crystal	symmetry	method	remark	calculated band-gap energy [eV]	expt.
SnTe₅	C2	DFT-r2SCAN	-	0.0	-
BiTa₃O₉	Pnma	DFT-HSE06	-	4.1	-
AlSb₂Se₂Cl₄	P-1	DFT-HSE06	-	1.6	-
Ag16Cd8RhSi7O32	P1	r²SCANh	-	1.2	-
Ni₄GeP	Pnma	DFT-r2SCAN	-	0.0	-
YCCl	C2/m	r²SCAN+rVV10	-	0.0	band gap = 0 eV (a metal, no gap)
Zn4Te3Se	P-43m	DFT-HSE06	-	2.1	-
ordered ZnTe₀.₅S₀.₅	Cm	DFT-HSE06	-	2.1	ZnTe0.5S0.5 (alloy): band gap = 2.36 eV
stannite Cu2ZnSiTe4	I-42m	HSE06 with spin-orbit coupling	-	0.8	band gap = 1.47 eV (stannite, 300 K, direct)
hexagonal Ge2Sb2Te5	P-3m1	DFT-HSE06	without spin-orbit coupling	0.3	optical gap = 0.5 eV (hexagonal)
MnIn₃₁O₃₂	I4mm	DFT-r2SCAN	-	0.5	-
NaGdI₄	P2/c	DFT-HSE06	-	3.8	-
SmVO4	I41/amd	DFT-HSE06	4f levels left out	4.5	-
ordered ZrI₁.₅Br₀.₅	Pmn2₁	DFT-r2SCAN	-	0.5	-
ordered Rb₁.₅Na₀.₅MoO₄	P-3m1	DFT-HSE06	-	6.1	optical gap = 4.84 eV (UV-vis-NIR diffuse reflectance edge)
Sc₃Cu₃Sb₄	I-43d	DFT-r2SCAN	-	0.3	-
InSe	R-3m	DFT-HSE06	-	1.1	InSe (ε and β): band gap = 1.25 eV (298 K, direct, approximate)
SrPo	Fm-3m	evGW0	-	3.1	-
ScV2O4	I41/amd	DFT-HSE06	-	0.0	-
monazite-type PrVO₄	-	DFT-HSE06	4f levels left out	5.1	PrVO4 (I41/amd): band gap = 3.06 eV (optical absorption)
orthorhombic Sb2Se3	Pnma	an optimally tuned hybrid with spin-orbit coupling	-	1.3	band gap = 1.2 eV (orthorhombic, 0 K, approximate)
α-quartz-type GaAsO₄	-	an optimally tuned hybrid with spin-orbit coupling	-	6.9	-
ZnGe₃Nb₂O₉	Cm	DFT-r2SCAN	-	2.0	-
Rb₂Hg₃Se₄	Ibam	G0W0 with spin-orbit coupling	-	2.5	-
LaWN₃	C2/c	G0W0 with spin-orbit coupling	-	3.6	LaWN3 (R3c): band gap = 1.2 eV (powder)
Bi₂(SeO₃)₂(SeO₄)	C2/c	an optimally tuned hybrid with spin-orbit coupling	-	5.2	-
SrLaMgTaO₆	P2₁	DFT-HSE06	-	5.9	-
SrAg₂SiS₄	I222	DD-r²SCANH with spin-orbit coupling	-	2.2	SrAg2SiS4 (tetragonal, I-42m): band gap = 2.08 eV
Y₄Bi₈Ta₃SbO₂₈	P2/m	r²SCANh	-	3.0	-
Sc₂SbS	Pnma	DFT-HSE06	-	0.0	-
InAsO3	R3m	DFT-HSE06	-	4.3	-
Sb₂Te₃	R-3m	HSE06+D3	-	0.2	band gap = 0.3 eV (tetradymite, 298 K)